Formula, Space group, Functional, Bulk modulus B0 [GPa], experimental value
InMgCs2Br6, "Fm-3m, cubic", r2SCAN+rVV10, 28, -
CaCdC2O6, "R-3, rhombohedral", r²SCAN, 94, -
Au4Pt5, "I4/mmm, tetragonal", r²SCAN, 214, -
β-Li2TiO3, C2/c, r²SCAN, 119, -
Al2Ag2Te3S, "C2, monoclinic", r2SCAN+rVV10, 52, -
Ge5Te6, "R-3m, rhombohedral", r2SCAN+rVV10, 40, -
Sr3AlSb3, Cmce, r2SCAN+rVV10, 39, bulk modulus 34.2 GPa (speed of sound)
AlNi4La2Si3, "P-4m2, tetragonal", r²SCAN, 125, -
half-Heusler SnPdTi, -, r2SCAN+rVV10, 136, -
kawazulite (Bi2Te2Se), -, r2SCAN+D4, 27, "Bi2Te2Se (alloy, R-3m): bulk modulus 38.3 GPa (synchrotron powder diffraction)"
Y6Te2S, P21/c, r²SCAN, 58, -
Cd2OTe, "I-42d, tetragonal", r²SCAN, 66, -
Pr2WC2, P42/mnm, r²SCAN, 133, -
Mo2CaO4, "Fd-3m, cubic", r2SCAN+U+rVV10, 151, -
SnSb4O12, "Pbcn, orthorhombic", r²SCAN, 33, -
stannite-type CdCu2GeTe4, -, r²SCAN, 51, -